Computed values

Calculations on ZrIrSb (F-43m) with r2SCAN meta-GGA yield a crystal density of 10.60 g cm⁻³, an avg. NN distance r_NN of 2.742 Å, a unit-cell edge length a of 6.331 Å and an average distance from the Sb site to its 4 nearest neighbors of 2.742 Å. In experiments on it, a = 6.292 Å (polycrystal, 295 K, X-ray diffraction).
With SevenNet-l3i5 (machine-learned potential), we obtain for Ga₂BAlN₃P (Pm, no. 6) (remark: without LO-TO splitting) a top zone-centre optical mode of 804 cm-1.
With DFT (PBEsol), we obtain for tantalum titanium nitride (TaTi₂N₃) (Amm2, no. 38) (remark: without LO-TO splitting) a top zone-centre optical mode of 577 cm-1.
Calculations on Hg₃Se₂Te (C2, no. 5) with DFT (PBEsol) yield a shear sound speed (polycrystalline) of 1.253 km/s and an elastic-constant Debye temperature T_D of 138.6 K.
With vdW-DF-cx, we obtain for ordered W₀.₂₅Mo₀.₇₅Se₂ (P6̄m2, no. 187) an atomic volume of 20.1 A^3/atom.
Calculations on lithium rhodium oxide (Li₃RhO₄) (Cmmm, no. 65) with r2SCAN meta-GGA (remark: not the ground state) yield a largest on-site spin moment of 0.934 μ_B.
Calculations on ordered Hf₀.₇₅Ti₀.₂₅C (Pm3̄m, no. 221) with HSE03 yield a computed E_g of 0.00 eV.
Calculations on HfRhCuAl intermetallic (F4̄3m, no. 216) with HSE06 hybrid DFT yield a wavenumber of the lowest-lying optical phonon at the Brillouin zone centre (negative if imaginary) of 100.5 cm-1.
With DFT (PBEsol), we obtain for HfCo₂Cu intermetallic (P4/mmm, no. 123) a wavenumber of the lowest-lying optical phonon at the Brillouin zone centre (negative if imaginary) of 145.1 cm-1.
Calculations on rhodium copper indium boride (Rh₂CuInB) (P4/mmm, no. 123) with DFT (PBEsol) yield a wavenumber of the lowest-lying optical phonon at the Brillouin zone centre (negative if imaginary) of 58.85 cm-1.
Calculations on InAl2NAs2 (Immm) with r2SCAN meta-GGA (remark: doubtful: it relaxed to a cell whose proportions differ from the given one's by over 8%) yield a D(E) averaged from about 0.2 eV below to about 0.2 eV above E_F of 0.216 states/eV per atom.
With DFT-LDA, we obtain for In₂Ga₅P₃Bi₄ (R3m, no. 160) (remark: doubtful: it includes the strain energy of another functional's geometry) a heat of formation of -0.06 eV atom⁻¹.
With HSE06 hybrid DFT, we obtain for PbLaS2F (P4/nmm) (on the lattice of BaLaS2F) a computed direct band gap of 1.563 eV.
Calculations on Sr₂Cu₂In intermetallic (Immm, no. 71) with r2SCAN meta-GGA yield an electron-phonon resistivity at 300 K of 30.5 uOhm cm.
Calculations on manganese nitride (Mn₂N) (P6₃/mmc, no. 194) with HSE12s yield a computed E_g of 0.00 eV.
Calculations on ordered In₀.₂Ga₀.₈As₀.₄Sb₀.₆ (Imm2, no. 44) with r2SCAN meta-GGA yield a wavenumber of the lowest-lying optical phonon at the Brillouin zone centre (negative if imaginary) of 43.40 cm-1.
With SevenNet-0 (machine-learned potential), we obtain for MoHfFeAl intermetallic (P4mm, no. 99) a C44 of 60.16 GPa, a Poisson's ratio (Hill) of 0.362, a longitudinal wave velocity of the polycrystalline aggregate of 4.863 km/s, a shear sound speed (polycrystalline) of 2.263 km/s and an elastic-constant Debye temperature T_D of 300.9 K.
With r2SCAN+D3(BJ), we obtain for K2AlH5 (P4/mmm) (remark: without LO-TO splitting) a top zone-centre optical mode of 1528 cm-1.
Calculations on NbAg₂ intermetallic (P6/mmm, no. 191) (at 12 GPa) with DFT (PBEsol) yield a wavenumber of the lowest-lying optical phonon at the Brillouin zone centre (negative if imaginary) of 62.57 cm-1.
With rVV10, we obtain for BiSBr (P2₁/m, no. 11) a wavenumber of the lowest-lying optical phonon at the Brillouin zone centre (negative if imaginary) of 25.08 cm-1.
With HSE06+D3(BJ), we obtain for PbMnBr2I2 (C2/m) a B_0 of 20 GPa.
With r2SCAN meta-GGA, we obtain for TiCu₂Al₃ intermetallic (P4/mmm, no. 123) a crystal density of 5.079 g cm⁻³, an avg. NN distance r_NN of 2.604 Å, a unit-cell edge length a of 2.867 Å, a lattice constant c of 10.18 Å and an average distance from the Cu site to its 8 nearest neighbors of 2.566 Å.
Calculations on Mg₂Zn₄Se₃Te₃ (P3m1, no. 156) with r2SCAN meta-GGA yield a wavenumber of the lowest-lying optical phonon at the Brillouin zone centre (negative if imaginary) of 23.75 cm-1.
Calculations on R-Nb₂O₅ (C2/m, no. 12) with evGW@r2SCAN yield a computed E_g of 4.44 eV. In the lab, Nb2O5 (amorphous) shows a band gap of 3.4 eV.
With WC, we obtain for Ta2NbTi3C3 (P3m1) a D(E) averaged from about 0.2 eV below to about 0.2 eV above E_F of 1.042 states/eV per atom.
Calculations on ordered Cs₁.₅Rb₀.₅PdTe₂ (C2, no. 5) with vdW-DF3-opt2 yield an atomic volume of 37.1 A^3/atom.
With r2SCAN+rVV10, we obtain for barium aluminum oxide (Ba₃Al₄O₉) (R3̄m, no. 166) an electron effective mass of 0.91 mₑ.
Calculations on Na₃H₂At (I4/mmm, no. 139) (-1% biaxial strain in the (001) plane) with r2SCAN meta-GGA yield a wavenumber of the lowest-lying optical phonon at the Brillouin zone centre (negative if imaginary) of 56.52 cm-1, an ε_∞ (isotropic average) of 3.429, a long-wavelength refractive index n_∞ averaged over polarisation directions of 1.852 and a birefringence (n_e − n_o) of 0.011.
With r2SCAN meta-GGA, we obtain for PtAl₃ intermetallic (P3̄m1, no. 164) a crystal density of 7.367 g cm⁻³, an avg. NN distance r_NN of 2.651 Å, a unit-cell edge length a of 2.922 Å, a lattice constant c of 8.413 Å and an average distance from the Pt site to its 12 nearest neighbors of 2.764 Å.
Calculations on ordered WSi₀.₅Ge₀.₅ (Pmmm, no. 47) with BEEF-vdW yield an atomic volume of 15.3 A^3/atom.
Calculations on barium calcium tin oxide (BaCaSnO₄) (Cmcm, no. 63) (on the lattice of BaSrSnO4) with HSE06 hybrid DFT yield a wavenumber of the lowest-lying optical phonon at the Brillouin zone centre (negative if imaginary) of -156.2 cm-1.
With r2SCAN+rVV10, we obtain for orthorhombic NiGe (-2% uniaxial strain along [001]) an atomic volume of 13.0 A^3/atom. In the lab, unstrained NiGe (Pnma) shows a volume of 13.40 Å³/atom (diffraction).